In the lab, Hf2Pd (I4/mmm) shows a volume of 19.48 Å³/atom (diffraction). LDA gives Hf2Pd (No. 139) (remark: doubtful: the cell isn't fully relaxed) a volume of 18.3 Å³ per atom.

PBEsol predicts that InBNP (No. 156) has an energy of formation of -0.20 eV per atom.

PET-OMat-S+D3(BJ) (machine-learned potential) predicts that Cs4BeSb2 (R-3m) has a lowest optical phonon at the zone centre (negative if imaginary) of 25.88 cm⁻¹, a mean lattice thermal conductivity at 300 K of 0.417 W/(m K), a lattice thermal conductivity across the c axis at 300 K of 0.426 W/(m K), a lattice thermal conductivity along the c axis at 300 K of 0.401 W/(m K) and a mean lattice thermal conductivity at 300 K with a single isotope of each element of 0.417 W/(m K).

HSE06 gives ordered Hg0.5Mg0.5Se0.75Te0.25 (No. 115) ((100)-plane biaxial strain: +1.6%, cell clamped out of plane) (remark: without LO-TO splitting) a top optical phonon of 287 cm⁻¹.